| Compound | Symmetry | Case | lab value | Functional | Remark | Result |
|---|---|---|---|---|---|---|
| hexagonal GaP (gallium monophosphide) | P63/mmc, #194 | - | GaP (F-43m): volume = 20.24 Å³/atom (diffraction) | GFN1-xTB (tight binding) | doubtful: it relaxed to a cell whose proportions differ from the given one's by over 8% | volume 30.7 Å³/atom |
| spinel MgTi2O4 | - | at 10 GPa | - | RPBE | - | density of states within about 0.4 eV of the Fermi level 0.555 states/eV per atom |
| CuAu-I ordered InGaAs2 | - | +3% uniaxial strain along [110], other dimensions held | - | GGA-PBEsol | - | energy relative to the unstrained cell 6.148 meV/atom; uniaxial stress, positive in tension 2.585 GPa |
| tetragonal Li2MnF6 (lithium hexafluoromanganate(IV)) | P42/mnm, #136 | -1.6% biaxial strain in the (001) plane | unstrained Li2MnF6 (P-3m1): volume = 10.44 Å³/atom (diffraction) | MACE-MPA-0 (machine-learned potential) | - | volume 10.7 Å³/atom |
| hexagonal TaWMoN3 | P-6, #174 | - | - | GGA-PBEsol | - | lattice constant a 5.128 Å; lattice constant c 2.866 Å; density 12.79 g/cm³; mean distance to the nearest neighbour 2.055 Å |
| tetragonal SnGeSe2 | P4/mmm, #123 | - | - | GGA-PBEsol | - | volume 23.9 Å³/atom |
| cubic Na3OCl | Pm-3m, #221 | - | - | r2SCAN meta-GGA | - | hole mass (harmonic mean over directions) 1.965 m_e |
| orthorhombic Ta5WN6 | Pmm2, #25 | - | - | GGA-PBEsol | - | formation energy -1.17 eV/atom |
| hexagonal SnSi2C3 | P63mc, #186 | - | - | PET-OMat-S (machine-learned potential) | - | shear modulus (Hill average) 126.4 GPa; Young's modulus (Hill average) 303.5 GPa; elastic constant C11 340.1 GPa; elastic constant C12 83.64 GPa; elastic constant C13 64.65 GPa; elastic constant C33 417.4 GPa |
| rhombohedral ScBN2 | R-3m, #166 | - | - | r2SCAN+D3(BJ)-ATM | - | hole mass (harmonic mean over directions) 0.497 m_e |
| Rb2LiMoF6 | Fm-3m | - | - | CHGNet 0.3.0+D3(BJ) (machine-learned potential) | - | volume 15.2 Å³/atom |
| trigonal MgCd3Se2Te2 | P3m1, #156 | - | - | PBE0@PBE | - | calculated smallest direct gap 1.823 eV |
| cubic ErZnPb | F-43m, #216 | -3% biaxial strain in the (001) plane | - | GGA-PBEsol | not the ground state | magnetic moment 0.77 μB/atom |
| Mn3SnC | Pm-3m | +1.2% biaxial strain in the (111) plane | - | MACE-MPA-0 (machine-learned potential) | - | volume 12.6 Å³/atom |
| hexagonal WSnS4 | P-6m2, #187 | - | - | rVV10 | without LO-TO splitting | highest zone-center phonon 387 cm-1 |
| InGa3O6 | Cm | -1% uniaxial strain along [100] | - | vdW-DF2 | - | volume 12.7 Å³/atom |
| Ba2GaTaO6 | P4/mmm | - | - | r2SCAN meta-GGA | - | volume 13.3 Å³/atom |
| tetragonal Ti2Ge2SeS | P4mm, #99 | - | - | DFT-LDA | - | formation energy -0.97 eV/atom |
| hexagonal CoSe (cobalt monoselenide) | P63/mmc, #194 | on the lattice of TiSe | - | PW91 | - | density of states within about 0.2 eV of the Fermi level 1.532 states/eV per atom; mean Fermi velocity 1.650 10⁵ m/s; spin polarisation near the Fermi level -40.74 %; largest spin moment on one atom 1.056 μB |
| hexagonal Ni7Al2Ge2 | P-6m2, #187 | -2.25% biaxial strain in the (0001) plane | - | GGA-PBEsol | - | volume 11.6 Å³/atom |
| ZrSiO4 | F-43m | - | - | SCAN | doubtful | hole mass (harmonic mean over directions) 2.132 m_e |
| IrAu | Pm-3m | - | - | DFT-LDA | doubtful | formation energy 0.61 eV/atom |
| tetragonal Sr2SnRuO6 | I4/m, #87 | - | - | optB86b-vdW | doubtful: it includes the strain energy of another functional's geometry | formation energy -2.20 eV/atom |
| monoclinic Ni3Cu5 | P2/m, #10 | -0.75% biaxial strain in the (010) plane | - | revPBE | doubtful | density of states within about 0.2 eV of the Fermi level 0.907 states/eV per atom |